Within GGA-PBE, GeSi in Imm2, orthorhombic is found to have a computed lowest direct band-gap energy E_dir of 0.446 eV.
Ba2BiS6Ta in Fm-3m, cubic was studied in HSE06@PBE, where its computed lowest direct band-gap energy E_dir equals 2.083 eV.
Within GW (G0W0@PBE), orthorhombic GeS in Pnma, orthorhombic (uniaxial strain ε = -1% along [001]) is found to have a computed lowest direct band-gap energy E_dir of 1.511 eV. Measurements on unstrained GeS (Pnma) find a smallest direct gap of 1.6 eV (single crystal, room-temperature absorption).
HfO4Ti in P-3m1, trigonal (lattice fixed to that of HfSiO4) was studied in HSEsol, where its computed lowest direct band-gap energy E_dir equals 5.816 eV.
cubic LaAlO3 in Pm-3m (+2% biaxial strain in the (001) plane, other dimensions held) was studied in optB86b-vdW, where its computed lowest direct band-gap energy E_dir equals 3.491 eV. Experimentally, unstrained LaAlO3 (R-3c) has a band gap of 5.6 eV (single crystal, optical measurement).
Within rev-vdW-DF2, γ-Ge3N4 in Fd-3m is found to have a computed lowest direct band-gap energy E_dir of 2.293 eV.
Ru4GeSi3 in R3 was studied in GW (G0W0@PBE) (remark: doubtful: the step to a band edge, which was taken from another method's bands, may not hold here), where its computed lowest direct band-gap energy E_dir equals 0.364 eV.
Within optB88-vdW, BInN2 in Pmmn, orthorhombic is found to have a computed lowest direct band-gap energy E_dir of 0.614 eV.
Within GGA-PBEsol, hexagonal TeZn in P63mc, hexagonal is found to have a computed lowest direct band-gap energy E_dir of 1.265 eV. In experiments on TeZn (P63mc), the band gap is 2.3 eV (nanostructure, micro-photoluminescence of single nanowires at room temperature).
Within GGA-PBE, O2Si in P212121, orthorhombic (under biaxial strain of +1.5% in the (100) plane, other dimensions fixed) is found to have a computed lowest direct band-gap energy E_dir of 5.460 eV. Experiment gives unstrained O2Si (P42/mnm) an optical gap of 8.75 eV (single crystal, 290 K, optical absorption threshold).
Within WC, AlGaSb2 in R3m, rhombohedral (remark: doubtful: the gap is so narrow that the bands may be crossed or inverted) is found to have a computed lowest direct band-gap energy E_dir of 0.100 eV.
Al6As2P3Sb in C2, monoclinic was studied in HSE06@PBE, where its computed lowest direct band-gap energy E_dir equals 1.813 eV.
Within GGA-PBE, HfO8Sn3 in I-42m, tetragonal is found to have a computed lowest direct band-gap energy E_dir of 1.993 eV.
PbMgSe2 in P3m1 was studied in HSE06@PBE, where its computed lowest direct band-gap energy E_dir equals 2.173 eV.
An atomically thin sheet of GaInS2 was studied in HSEsol, where its computed lowest direct band-gap energy E_dir equals 2.804 eV.
BiGe2S5Sc in P3m1, trigonal (lattice fixed to that of Ge2BiGaS5) was studied in GW (G0W0@PBE), where its computed lowest direct band-gap energy E_dir equals 1.128 eV.
wurtzite AlP in P63mc, hexagonal was studied in PBEsol0, where its computed lowest direct band-gap energy E_dir equals 3.898 eV. In experiments on AlP (F-43m), the smallest direct gap is 3.6 eV (298 K, at zone centre).
AlGaN2 in P3m1, trigonal (+1% (11-20) biaxial strain) was studied in GW (G0W0@PBE), where its computed lowest direct band-gap energy E_dir equals 4.089 eV.
F6InLiTl2 in Fm-3m, cubic (uniaxial strain ε = +2% along [001]) was studied in GGA-PBE, where its computed lowest direct band-gap energy E_dir equals 4.048 eV.
Within PBE0, As3RbZn4 in P4/mmm, tetragonal (-1.5% (001) biaxial strain) is found to have a computed lowest direct band-gap energy E_dir of 1.463 eV. Measurements on unstrained As3RbZn4 (P4/mmm) find a band gap of 0.58 eV (polycrystal, Arrhenius fit of intrinsic resistivity above 595 K).
Within GGA-PBE, As2O7Sn2 in P21/c, monoclinic is found to have a computed lowest direct band-gap energy E_dir of 2.262 eV.
MoO6W in P21/m, monoclinic (+3% (001) biaxial strain) was studied in HSE06@PBE, where its computed lowest direct band-gap energy E_dir equals 1.724 eV.
Within HSE06, N2SiZn in P3m1, trigonal (under an applied pressure of 1.5 GPa) is found to have a computed lowest direct band-gap energy E_dir of 1.891 eV.
Li2CaTa2O7 in I4/mmm was studied in GGA-PBE, where its computed lowest direct band-gap energy E_dir equals 2.777 eV.
BiCl5Li2 in I4/m, tetragonal was studied in HSE06@PBE, where its computed lowest direct band-gap energy E_dir equals 3.054 eV.
Within r²SCAN, GeSi3 in C2/m, monoclinic (under an applied pressure of 2 GPa) is found to have a computed lowest direct band-gap energy E_dir of 1.058 eV.
CdCl2 in R-3m was studied in HSE06, where its computed lowest direct band-gap energy E_dir equals 4.797 eV. Experiment gives it a band gap of 6.4 eV (single crystal, near-normal-incidence reflectance).
K2O3Te in P-3, trigonal (-4.5% (0001) biaxial strain) was studied in BLYP, where its computed lowest direct band-gap energy E_dir equals 3.701 eV.
Cd3HgSe2Te2 in Pmm2 was studied in B3PW91, where its computed lowest direct band-gap energy E_dir equals 1.304 eV.
CaLiP in P-62m, hexagonal was studied in LDA, where its computed lowest direct band-gap energy E_dir equals 1.203 eV.
Li2O6SbTa in P4/m, tetragonal was studied in GGA-PBEsol, where its computed lowest direct band-gap energy E_dir equals 2.414 eV.
As2Ge2Te5 in P-3m1, trigonal (-1.2% (0001) biaxial strain) was studied in HSE03, where its computed lowest direct band-gap energy E_dir equals 0.552 eV.